Computed values

DFT (PBE) predicts that Ti2MoWCN (Imm2) (+1% biaxial strain in the (001) plane) has a density of states within about 0.2 eV of the Fermi level of 0.847 states/eV per atom, an energy relative to the unstrained cell of 3.603 meV/atom and a mean in-plane stress, positive in tension of 4.405 GPa. DFT (PBEsol) predicts that titanium zirconium germanide (TiZrGe) (Cmcm) has a density of 6.559 g/cm³, a mean distance to the nearest neighbour of 2.655 Å, a lattice constant a of 3.820 Å, a lattice constant b of 10.03 Å, a lattice constant c of 5.595 Å and a mean distance from the Zr site to its 12 nearest neighbours of 3.079 Å. DFT (PBE) predicts that gallium telluride (Ga4Te) (P-421c) has a density of states within about 0.2 eV of the Fermi level of 0.440 states/eV per atom. GFN1-xTB (tight binding) gives indium aluminum phosphide (InAlP2) (P-4m2) an elastic constant C44 of 36.74 GPa. SevenNet-l3i5 (machine-learned potential) predicts that potassium iron selenide (KFeSe2) (C2/c) (+1% biaxial strain in the (001) plane) has an energy relative to the unstrained cell of 0.476 meV/atom and a mean in-plane stress, positive in tension of 0.270 GPa. DFT (PBE) predicts that the Mn-Fe-Pd-Ni compound MnFe2Pd4Ni5 (Pmm2) (+1% biaxial strain in the (001) plane) has a net magnetic moment of 1.20 μB/atom. GFN1-xTB (tight binding) gives WMoS2Se2 (Cm) (remark: doubtful: it relaxed to a cell whose proportions differ from the given one's by over 8%) a volume of 18.1 Å³/atom. MACE-MPA-0 (machine-learned potential) gives RhCo (P3m1) (+1.2% biaxial strain in the (0001) plane) a volume of 13.1 Å³/atom. optB88-vdW gives niobium platinum selenide (NbPt2Se6) (P-3m1) a density of states within about 0.2 eV of the Fermi level of 0.364 states/eV per atom. Stillinger-Weber (force field) gives Cd3S2Se (P3m1) a volume of 25.8 Å³/atom. DFT (PBE) gives FePt2Ni4 (R-3m) a lattice constant a of 2.653 Å, a lattice constant c of 43.94 Å, a density of 12.66 g/cm³, a mean distance to the nearest neighbour of 2.550 Å, a shortest distance from Pt to its first shell of neighbours of 2.653 Å and a longest distance from Pt to its first shell of neighbours of 2.690 Å. PET-OMat-S (machine-learned potential) gives NbSiC2 (P3m1) a volume of 12.5 Å³/atom. PET-MAD-S 1.6 (machine-learned potential) gives PF4Br (P4/nmm) (remark: without LO-TO splitting) a highest zone-center phonon frequency of 1130 cm-1. DFT (r2SCAN) predicts that Mn4Co4CN (P4/mmm) has a net magnetic moment of 1.88 μB/atom. BKS (force field) gives SiO2 (P213) a volume of 14.1 Å³/atom. When SiO2 (P213) is measured, the volume is 15.29 Å³/atom (diffraction). DFT (PBE) gives LaYAl2O6 (Pm) a mean electron effective mass of 0.50 m_e.